DFT results

crystal  symmetry  system  functional  remark  volume per atom [Å^3/atom]  experimental value
Co3Pt3Ni2  Pmm2  -  PET-OMat-S (machine-learned potential)  -  12.8  -
C2SiTa  P6_3mc, #186  -  DFT (PBE)  -  12.5  -
Cd3HgTe4  Pm  -1.5% uniaxial strain along [010]  SevenNet-0 (machine-learned potential)  -  36.4  -
AlMnRu2  I4/mmm, #139  -  DFT (PBEsol)  -  12.8  -
CsRbCu2Hf2N4  I-42m  -  DFT (PBE)  -  19.4  -
AlCr2NbSe6  R3, #146  -  MACE-MPA-0 (machine-learned potential)  -  21.1  -
AuInO  Cmme, #67  -  DFT (PBEsol)  -  19.7  -
rock-salt CdTe  Fm-3m  -1.5% biaxial strain in the (001) plane  MACE-MPA-0 (machine-learned potential)  -  28.5  unstrained CdTe (F-43m): volume = 34.01 Å³/atom (diffraction)
FeMnNi  Imm2, #44  -1.2% (001) biaxial strain  DFT (PBEsol)  doubtful  10.0  -
TaNbCo6  Fm-3m  -  DFT (PBEsol)  -  11.5  -
SnWO5  I4mm  -  DFT (PBEsol)  -  18.6  -
nickelous oxide  P4_2/mmc, #131  uniaxial strain ε = -2% along [100]  DFT (r2SCAN)  -  9.5  unstrained NiO (Fm-3m): volume = 9.12 Å³/atom (diffraction)
quartz-type germanium(IV) oxide  -  -  DFT (PBEsol)  -  13.6  volume = 13.54 Å³/atom (298 K, diffraction)
NiAs-type NiBi  P63/mmc  -  DFT (PBEsol)  -  18.9  -
AlH6La  R-3m, #166  +0.5% (0001) biaxial strain  rSCAN  -  9.6  -
FeIr3  Pm-3m  -  DFT (PBE)  not the ground state  14.0  -
Ta2NbSi6  C222  -  DFT (PBE)  -  14.7  -
orthorhombic lanthanum scandium oxide  -  +1.2% (001) biaxial strain  DFT (PBE)  -  13.7  unstrained LaScO3 (Pnma): volume = 13.31 Å³/atom (diffraction)
WReO6  P4/mmm  at 5 GPa  DFT (PBE)  -  13.6  -
AuCo2Ge2  Pmma, #51  -  DFT (PBE)  -  14.5  -
ordered Ga0.5Al1.5S3  R-3, #148  -  SevenNet-l3i5 (machine-learned potential)  -  18.5  -
NiSi2  Fm-3m  -  DFT (PBE)  -  13.5  volume = 13.17 Å³/atom (diffraction)
NaCl-type caesium fluoride  -  -  PBE+D3(BJ)  -  27.6  volume = 27.11 Å³/atom (diffraction)
SnSi5  C2/m  -3% biaxial strain in the (100) plane  DFT-LDA  -  21.0  -